DFT results

Task: estimate the r2SCAN result for LiCuZrSe3 in P21/m.
Answer: energy separation ΔE to the next valence band 0.27 eV

Task: estimate the r2SCAN result for Nb2Ru3Zn2 in C2/m.
Answer: formation energy from the elements -0.24 eV atom⁻¹

Task: estimate the r2SCAN+U result for Mg30ZnFeO32 in P4/mmm.
Answer: net magnetic moment μ 0.06 μB/atom

Task: estimate the r2SCAN+rVV10 result for NbVSe4 in P2/m.
Answer: shear modulus of elasticity 20.7 GPa, E 52.3 GPa, Poisson ratio 0.26, ρ 5.77 g/cc, inverse volume compressibility 32.8 GPa and universal elastic anisotropy (A_U) 5.0

Q: What does r2SCAN+rVV10 give for cubic perovskite rubidium lead trichloride?
A: The mean Bader atomic volume of rubidium is 35.2 Å3, the mean Bader atomic volume of lead is 22.6 Å3 and the mean Bader atomic volume of chlorine is 38.3 Å3.

Q: What does HSE06 give for Cs4Y2O4(O2) in C2/m?
A: The calculated lowest direct bandgap is 4.09 eV and the calculated band gap including spin-orbit coupling is 4.04 eV.

Q: What does r2SCAN+rVV10 give for Sr3Ir in Cmcm?
A: The ε″ (interband, 0.5 eV) is 32, the ε″ (interband, 0.75 eV) is 23, the ε″ (interband, 1 eV) is 21, the ε″ (interband, 1.25 eV) is 17, the ε″ (interband, 1.5 eV) is 15 and the ε″ (interband, 2 eV) is 12.

Task: estimate the r2SCAN result for YCo2B6 in Immm.
Answer: Y 4d PDOS at E_F (states/eV/Y atom) 0.13, Co 3d PDOS at E_F (states/eV/Co atom) 0.68 and B 2p PDOS at E_F (states/eV/B atom) 0.13

Task: estimate the r2SCAN result for Ti3Rh3Ga2 in R3m.
Answer: volume magnetization μ_0M 0.30 T and spin polarisation at the Fermi level -33 %

Q: What does r2SCAN give for Y4Ir2Cu in R-3m?
A: The (ρλ)_max (worst transport axis) is 15.2 ×10⁻¹⁶ Ω m².

Q: What does r2SCAN give for Co3AuSi6 in R-3m?
A: The ε″ (interband, 3 eV) is 11 and the ε″ (interband, 5 eV) is 11.

Q: What does r2SCAN give for NbPd4Ge in C2/c?
A: The absolute value of the nuclear quadrupole coupling constant of germanium is 21.9 MHz and the highest ν_NQR(Ge) is 3.64 MHz.

Task: estimate the r2SCAN+rVV10 result for C11H11NO2 in P21.
Answer: electron effective mass m* 11.00 m0

Task: estimate the r2SCAN result for Sr3Rh2Ga4 in C2/m.
Answer: L* 79, CIELAB a* 0.00, yellowness (b*) 6 and CIE 1976 a,b chroma 6

Task: estimate the r2SCAN result for La4RuZn2 in C2/m.
Answer: ε″ (interband, 0.5 eV) 85, ε″ (interband, 0.75 eV) 59, ε″ (interband, 1 eV) 44, ε″ (interband, 1.25 eV) 32, ε″ (interband, 1.5 eV) 26 and ε″ (interband, 2 eV) 18

Task: estimate the r2SCAN result for Sr3Au4P2 in C2/m.
Answer: average partial charge on strontium by Bader partitioning 1.48 e, average partial charge on gold by Bader partitioning -0.71 e and average partial charge on phosphorus by Bader partitioning -0.80 e

Task: estimate the r2SCAN result for Nd2Ni12As7 in P-6.
Answer: mean Bader atomic volume of neodymium 17.9 Å3, mean Bader atomic volume of nickel 11.7 Å3 and mean Bader atomic volume of arsenic 16.6 Å3

Task: estimate the r2SCAN result for TaRhGa in P63/mmc (remark: metallic, and in good metals electrons carry most of the heat).
Answer: B/G ratio 3.83, longitudinal speed of sound 4.69 km/s, transverse sound velocity 2.07 km/s, average speed of sound 2.33 km/s, T_Debye 281 K and minimum lattice thermal conductivity 0.81 W/mK

Task: estimate the r2SCAN+rVV10 result for NaLi2TaSe4 in P-42m.
Answer: mean Bader atomic volume of sodium 11.3 Å3, mean Bader atomic volume of lithium 3.9 Å3, mean Bader atomic volume of tantalum 16.3 Å3 and mean Bader atomic volume of selenium 47.5 Å3

Task: estimate the r2SCAN result for MgAs4 in P41212.
Answer: B/G ratio 1.61, longitudinal speed of sound 4.43 km/s, transverse sound velocity 2.58 km/s, average speed of sound 2.87 km/s, T_Debye 298 K and minimum lattice thermal conductivity 0.65 W/mK

Q: What does HSE06 give for FeCr2O4 in Cmcm?
A: The calculated lowest direct bandgap is 3.00 eV.
When FeCr2O4 (Fddd) is measured, the band gap is 2.5 eV (single crystal, 10 K, optical conductivity onset from reflectivity).

Q: What does r2SCAN+rVV10 give for Ba2As2Te5 in P21?
A: The V/N is 34.7 Å³ per atom.

Task: estimate the r2SCAN+U shifted to the HSE06 gap result for Co2VO3(PO4) in Cm.
Answer: direct absorption edge (α = 1 μm⁻¹) 3.24 eV, calculated absorption onset energy minus bandgap 0.14 eV, direct absorption edge (α = 10 μm⁻¹) 3.42 eV, direct contribution to the absorption coefficient at 589 nm 0.00 per μm and photovoltaic efficiency limit of a 0.5 μm film from direct optical transitions 2.4 %

Q: What does r2SCAN give for Sc6InBi in P4/mmm?
A: The density of states at the Fermi level with spin-orbit coupling is 0.68 per eV per atom.